* Pd2Cu in I4/mmm, (110) surface, 9.6 Å film: HSE06 theoretical band gap 0.0 eV
* Cr₂O₃ in Immm, #71: SOGGA (remark: not the ground state) net magnetic moment μ 1.2 Bohr magnetons per atom
* B3 MgTe: r2SCAN V/N 34 A^3/atom [experimental value: MgTe (P63mc): volume = 33.00 Å³/atom (diffraction)]
* Co₄ZnGa₃ in R3̄m, #166, (112̄0) surface, 8.0 Å film: HISS (remark: doubtful: the cells may be in different spin or electronic states, so their differences needn't come from the stated change) electronic DOS in a window of about ±0.2 eV centered on the Fermi energy 0.312 states/eV per atom